Calculated properties

Crystal & Symmetry & System & experimental value & Functional & Result \\
\hline
PtCo$_{2}$Ir & P4/nmm & Ag$_{\mathrm{Pt}}$ defect, substituted fraction x = 1/8 & - & DFT-r2SCAN & lattice constant a 3.764 angstrom; unit cell dimension c 7.419 angstrom; average distance from the dopant site to its 12 nearest neighbors 2.742 angstrom; relative variation of the volume per atom 0.589 % \\
Al$_{5}$Ni$_{2}$Pt$_{2}$Ru & P4mm & - & - & DFT-r2SCAN & lattice constant a 3.002 angstrom; unit cell dimension c 14.56 angstrom \\
Nb$_{2}$PdS$_{6}$ & C2/m & N$_{\mathrm{S}}$ defect (site 1 of 3), substituted fraction x = 1/18 & - & r²SCAN+D3(BJ) & lattice constant a 11.88 angstrom; length of lattice vector b 3.239 angstrom; unit cell dimension c 10.00 angstrom; average distance from the dopant site to its 3 nearest neighbors 2.020 angstrom; relative variation of the volume per atom -0.702 % \\
CuCo$_{3}$ & P3m1 & Zn$_{\mathrm{Cu}}$ defect (site 3 of 3), doped with 16.7% zinc & - & DFT-PBEsol & lattice constant a 2.467 angstrom; unit cell dimension c 24.27 angstrom; average distance from the dopant site to its 12 nearest neighbors 2.519 angstrom; relative variation of the volume per atom 0.552 % \\
Bi$_{2}$Si$_{3}$O$_{9}$ & P6$_{3}$/m & Br$_{\mathrm{O}}$ defect (next to 2 Si), substituted fraction x = 1/18 & - & DFT-PBEsol & lattice constant a 6.995 angstrom; unit cell dimension c 9.652 angstrom; average distance from the dopant site to its 2 nearest neighbors 2.345 angstrom; relative variation of the volume per atom 7.621 % \\
L12 Pt$_{3}$Mn & - & Co$_{\mathrm{Mn}}$ defect, substituted fraction x = 1/8 & - & DFT-PBEsol & lattice constant a 3.869 angstrom; average distance from the dopant site to its 12 nearest neighbors 2.720 angstrom; relative variation of the volume per atom -0.221 % \\
TiPt2Ga & Pmmn & Ge substituting for Ga, 1 in 8 & - & DFT-r2SCAN & lattice constant a 4.621 angstrom; length of lattice vector b 5.495 angstrom; unit cell dimension c 4.740 angstrom; average distance from the dopant site to its 12 nearest neighbors 2.791 angstrom; relative variation of the volume per atom 0.227 % \\
CaHOAt & C2/m & Te substituting for At, 1 in 8 & - & DFT-PBEsol & lattice constant a 12.44 angstrom; length of lattice vector b 4.018 angstrom; unit cell dimension c 7.261 angstrom; average distance from the dopant site to its 2 nearest neighbors 2.897 angstrom; relative variation of the volume per atom -0.647 % \\
TaHfC$_{2}$ & R$\bar{3}$m & Zr$_{\mathrm{Ta}}$ defect, substituted fraction x = 1/7 & - & DFT-r2SCAN & lattice constant a 3.221 angstrom; unit cell dimension c 15.83 angstrom; average distance from the dopant site to its 6 nearest neighbors 2.302 angstrom; relative variation of the volume per atom 1.145 % \\
Pb3SnSe4 & Pmn21 & - & - & DFT-r2SCAN & lattice constant a 12.29 angstrom; length of lattice vector b 6.166 angstrom; unit cell dimension c 6.209 angstrom \\
Sn$_{3}$PtBa & I4mm & Sb$_{\mathrm{Sn}}$ defect (8-fold site), substituted fraction x = 1/15 & - & DFT-r2SCAN & lattice constant a 4.948 angstrom; unit cell dimension c 11.10 angstrom; average distance from the dopant site to its 2 nearest neighbors 2.696 angstrom; relative variation of the volume per atom 0.127 % \\
SnGe$_{6}$Si & Pm & Sb$_{\mathrm{Sn}}$ defect, substituted fraction x = 1/4 & - & DFT-r2SCAN & lattice constant a 7.103 angstrom; length of lattice vector b 4.088 angstrom; unit cell dimension c 7.045 angstrom; average distance from the dopant site to its 4 nearest neighbors 2.631 angstrom; relative variation of the volume per atom 0.893 % \\
W$_{3}$TaS$_{5}$Te$_{3}$ & Pm & - & - & r²SCAN+rVV10 & lattice constant a 5.750 angstrom; length of lattice vector b 3.317 angstrom; unit cell dimension c 13.36 angstrom \\
LaSc3Zn4 & P4/mmm & Ta substituting for Sc (site 2 of 3), 1 in 12 & - & DFT-r2SCAN & lattice constant a 4.842 angstrom; unit cell dimension c 6.900 angstrom; average distance from the dopant site to its 14 nearest neighbors 3.186 angstrom; relative variation of the volume per atom -1.558 % \\
stillwellite-type lead borophosphate & - & - & a = 6.851, c = 6.821 Å (diffraction) & DFT-HSE06 & lattice constant a 6.942 angstrom; unit cell dimension c 6.885 angstrom; crystallographic density D$_{x}$ 5.704 g/cm3; average distance from each atom to its closest neighbor 1.616 angstrom; mean bond length at the Pb site for 10-fold coordination 2.756 angstrom \\
CsCl-type ZnRh & - & - & a = 3.009 Å (X-ray diffraction) & DFT-r2SCAN & lattice constant a 2.985 angstrom; crystallographic density D$_{x}$ 10.51 g/cm3; average distance from each atom to its closest neighbor 2.585 angstrom; minimum nearest-neighbour distance 2.585 angstrom \\
B20 PtAl & P213 & - & a = 4.866 Å (FeSi type) & DFT-r2SCAN & lattice constant a 4.878 angstrom \\
VTaHfC$_{2}$ & R3m & Si$_{\mathrm{C}}$ defect (next to 3 Ta and 3 V), substituted fraction x = 1/14 & - & DFT-r2SCAN & lattice constant a 3.169 angstrom; unit cell dimension c 22.14 angstrom; average distance from the dopant site to its 6 nearest neighbors 2.355 angstrom; relative variation of the volume per atom 2.758 % \\
In$_{2}$AuNiPd & P3m1 & - & - & DFT-r2SCAN & lattice constant a 4.426 angstrom; unit cell dimension c 10.73 angstrom \\
Ti$_{2}$Se$_{3}$ & R$\bar{3}$ & - & - & DFT-r2SCAN & lattice constant a 6.263 angstrom; unit cell dimension c 17.98 angstrom \\
wurtzstannite copper cadmium germanium sulfide & - & Ga$_{\mathrm{Ge}}$ defect, substituted fraction x = 1/4 & - & DFT-r2SCAN & lattice constant a 7.669 angstrom; length of lattice vector b 6.555 angstrom; unit cell dimension c 6.305 angstrom; average distance from the dopant site to its 4 nearest neighbors 2.279 angstrom; relative variation of the volume per atom 0.106 % \\
AlSbSe$_{4}$ & C2/m & - & - & r²SCAN+D3(BJ) & lattice constant a 12.54 angstrom; length of lattice vector b 3.708 angstrom; unit cell dimension c 6.378 angstrom \\
Au3Cu & Pm-3m & Co substituting for Au, 1 in 24 & - & DFT-r2SCAN & lattice constant a 3.999 angstrom; average distance from the dopant site to its 12 nearest neighbors 2.778 angstrom; relative variation of the volume per atom -0.955 % \\
A15 AuTi$_{3}$ & - & As$_{\mathrm{Au}}$ defect, substituted fraction x = 1/8 & - & DFT-r2SCAN & lattice constant a 5.076 angstrom; average distance from the dopant site to its 12 nearest neighbors 2.845 angstrom; relative variation of the volume per atom -0.460 % \\